With PW91, we obtain for HfMoO5 (hafnium molybdenum oxide) in Pm (+1.5% isotropic strain within the (001) plane) a hole mass (harmonic mean over directions) of 2.048 m_e.

As measured, HfSiO4 (I41/amd) has a volume of 10.73 Å³/atom (diffraction). Calculations on hafnium(IV) silicate (HfSiO4) in P63mc with PBEsol yield a volume of 23.1 Å³ per atom.

With PET-OMat-S (machine-learned potential), we obtain for TaNb2C3 (tantalum niobium carbide) in C2/m a formation energy of -0.48 eV per atom.

With LDA, we obtain for Ta6AgAl in Pm-3 a lattice constant a of 5.121 Å, a density of 15.10 g/cm³, a mean distance to the nearest neighbour of 2.625 Å, a shortest distance from Al to its first shell of neighbours of 2.859 Å and a longest distance from Al to its first shell of neighbours of 2.859 Å.

With PBE, we obtain for Nb3VC3Si in P3m1 (-2% strain applied along the [1-100] axis) a density of states within about 0.4 eV of the Fermi level of 0.505 states/eV per atom, an energy relative to the unstrained cell of 4.524 meV/atom and a uniaxial stress, positive in tension of -5.968 GPa.

Calculations on Ba2H3NO6 in P-62m (+1% uniaxial strain along [0001]) with HSE06@PBE yield a calculated smallest direct gap of 4.502 eV.

With PBE, we obtain for the Mn-Rh-Co-Sn compound MnRhCoSn in F-43m (at 15 GPa) (remark: doubtful) a density of states within about 0.2 eV of the Fermi level of 0.257 states/eV per atom and a spin polarisation near the Fermi level of 82.48 %.

Calculations on ZnRuP2 (zinc ruthenium phosphide) in R3m with MS2 yield a density of states within about 0.2 eV of the Fermi level of 0.686 states/eV per atom and a mean Fermi velocity of 3.796 10⁵ m/s.

Calculations on the Ru-Co-Ni compound RuCo3Ni in R3m with PET-OMat-S (machine-learned potential) yield a shear modulus (Hill average) of 104.2 GPa, a Young's modulus (Hill average) of 266.0 GPa, an elastic constant C11 of 375.6 GPa, an elastic constant C12 of 141.0 GPa, an elastic constant C13 of 95.43 GPa and an elastic constant C33 of 370.5 GPa.

Experimentally, NaCuSe (P4/nmm) has a volume of 19.11 Å³/atom (diffraction). With PBE+D3(BJ)+U, we obtain for NaCuSe (sodium copper selenide) in P4/nmm a volume of 18.1 Å³ per atom.

Calculations on SnSi7C4Ge4 in P3m1 (at 5 GPa) with PBEsol (remark: doubtful: the cells may differ in a second way, such as a distortion that only some of them made, so their differences needn't come from the stated change) yield a lattice constant a of 2.993 Å, a lattice constant c of 29.71 Å, a density of 4.711 g/cm³, a mean distance to the nearest neighbour of 2.087 Å, a shortest distance from Ge to its first shell of neighbours of 2.461 Å and a longest distance from Ge to its first shell of neighbours of 2.993 Å.

As measured, Ir (Fm-3m) has a volume of 14.15 Å³/atom (diffraction). With PBEsol, we obtain for fcc iridium a volume of 14.1 Å³ per atom.